We ran DFT-PBE on orthorhombic bismuth fluoride and found that its calculated band gap is 5.10 eV.

As measured, ScN (Fm-3m) has a highest zone-centre phonon of 340.7 cm⁻¹ (film, spectroscopic ellipsometry). When h-scandium mononitride [P6₃/mmc] is calculated with DFT-PBE (remark: without LO-TO splitting), the highest zone-center phonon is 500 cm-1.

We ran DFT-PBE on a sheet of HfTeO₂ and found that its mean distance to the nearest neighbour is 2.140 Å, its height between the outermost atoms is 6.048 Å, its lattice constant a is 3.362 Å, its lattice constant b is 4.306 Å and its mean distance from the O site to its 4 nearest neighbours is 2.249 Å.

When Pt₂Co₃Fe [P3m1] is calculated with PET-OMat-S (machine-learned potential), the bulk modulus is 198 GPa.

As measured, unstrained ZrO2 (monoclinic, P21/c) has a smallest direct gap of 5.3 eV (electron energy loss spectroscopy). We ran SCAN on anatase-type zirconium dioxide (biaxial ε∥ = +3%, (001) plane) and found that its calculated smallest direct gap is 4.397 eV.

We ran GFN1-xTB (tight binding) on ordered Ga₀.₆Al₀.₄As₀.₈Sb₀.₂ [R3m] (biaxial ε∥ = -0.8%, (0001) plane) and found that its volume is 23.7 Å³/atom.

We ran SevenNet-0 (machine-learned potential) on zinc blende Si₀.₅Ge₀.₅ [F4̄3m] and found that its volume is 21.9 Å³/atom.

We ran DFT-PBEsol on Ti₂VHfO₈ [Cmm2] (remark: doubtful: the average over energy may be far from the value at the Fermi level itself, and can even change the other way) and found that its density of states within about 0.4 eV of the Fermi level is 0.283 states/eV per atom and its spin polarisation near the Fermi level is 91.65 %.

We ran PET-MAD-S 1.6 (machine-learned potential) on WSiC₂ [Pm] and found that its volume is 11.6 Å³/atom.

We ran DFT (LDA) on Pt₂CoMn [Pmmm] and found that its density of states within about 0.4 eV of the Fermi level is 1.115 states/eV per atom and its largest spin moment on one atom is 3.034 μB.

When Ru₃CoNb₂Ti₂ [Fmmm] (biaxially strained by -2.25% in the (100) plane, cell otherwise fixed) is calculated with PET-OMat-S (machine-learned potential), the energy relative to the unstrained cell is 21.74 meV/atom and the mean in-plane stress, positive in tension is -10.70 GPa.

We ran DFT (r2SCAN) on ScGe2TaO6 [Fm-3m] (at 1.5 GPa) and found that its volume is 12.8 Å³/atom.

Measurements on GaN (F-43m) find a highest zone-centre phonon of 552 cm⁻¹. When gallium(III) nitride [P6̄m2] is calculated with r²SCAN+rVV10 (remark: without LO-TO splitting), the highest zone-center phonon is 740 cm-1.

When In3AlB2N6 [Cm] (on the lattice of Ga3AlB2N6) is calculated with DFT (r2SCAN), the calculated band gap is 1.38 eV.

When Sn₂NiAu [P6̄m2] is calculated with DFT-PBE, the density of states within about 0.2 eV of the Fermi level is 0.426 states/eV per atom.

Experimentally, SnO2 (P42/mnm) has a band gap of 3.6 eV (tetragonal). We ran GW (G₀W₀@PBE) on rutile SnO2 [P42/mnm] and found that its calculated band gap is 2.73 eV.